Computed values

According to GFN1-xTB (tight binding), silicon (#206) has an atomic volume of 20.2 A^3/atom. As measured, Si (Ia-3) has a volume of 18.26 Å³/atom (diffraction).
According to PBE, GeSSeSn (#26) has a directional harmonic mean hole mass ⟨1/mh*⟩⁻¹ of 0.319 m0.
At the PBE level, a (100) slab of Si4TaW (#65) (t_film = 6.9 Å) shows a mean NN distance of 2.581 angstrom, a separation of the film's two opposite outermost atomic planes of 4.806 angstrom and a closest atom–atom distance of 2.502 angstrom.
At the PBEsol level, the neutral nickel vacancy (V_Ni) (next to 3 Au, 2 Bi, 3 In and 3 Ni) in AuBiInNi2 (#156) (30 atoms per supercell) shows an avg. 1NN radial relaxation around the defect (+ outward, − inward) of -0.036 angstrom and a max. displacement of host atoms of 0.130 angstrom.
According to PBE, NbAu3 (Fm-3m) has an atomic volume of 17.8 A^3/atom.
According to PBEsol, BiCu2Ga (#187) has a minimum optical phonon frequency ω_min at the Γ point (imaginary modes negative) of 104.6 cm-1.
According to r2SCAN, the (100) surface of Cd5S3Se2 (I-4m2) (4.2 Å film) has an ionisation energy of 6.00 eV.
According to LDA, ZrGa2-type Al2Ti has a density of electronic states g(E) within roughly 0.2 eV on either side of the Fermi level of 0.436 states/eV per atom.
According to LDA, a neutral tin antisite on the lithium site (Sn_Li) in LiPd2Sn (#225) (32 atoms per supercell) has a density of electronic states g(E) within roughly 0.4 eV on either side of the Fermi level of 0.387 states/eV per atom.
At the WC level, a neutral Sb vacancy (next to 3 B) in B4AlSb5 (Cm) (30-atom cell) shows a calculated energy gap between occupied and unoccupied states of 0.000 eV.
At the r2SCAN level, a two-dimensional structure of Ge2Se7Sn2Te shows a mean NN distance of 2.622 angstrom, a thickness between the outermost atoms of 3.349 angstrom, a unit-cell edge length a of 7.522 angstrom, a lattice parameter b of 13.04 angstrom, an average bond length from Se to its 3 closest atoms of 2.650 angstrom and an average bond length from Te to its 3 closest atoms of 2.835 angstrom.
At the r2SCAN level, a (10-10) slab of wurtzite indium nitride (t_film = 12.3 Å) shows a specific surface energy of 1.44 J/m2.
According to PBE+D3(BJ), Ga2SSe (#160) has a unit-cell edge length a of 3.682 angstrom, a unit cell dimension c of 23.43 angstrom, a density ρ of 4.536 g/cc, a mean NN distance of 2.409 angstrom and a mean interlayer distance of 7.810 angstrom.
At the PET-OMat-S (machine-learned potential) level, a two-dimensional structure of OS2Se3Sn3 shows a ΔE_mix vs. isostructural 2D Sn3Se4S2 and 2D Sn3S2O4 of 39.53 meV per atom.
According to rev-vdW-DF2, the (11-20) surface of CdGeO3 (R-3c) (7.9 Å film) has an EA of 5.75 eV.
At the PW91 level, fluorine substituting for oxygen (F_O) (site 2 of 2) in hollandite-type Ir4KO8 (#87) (12.5% F doping) shows a density of electronic states g(E) within roughly 0.4 eV on either side of the Fermi level of 0.453 states/eV per atom.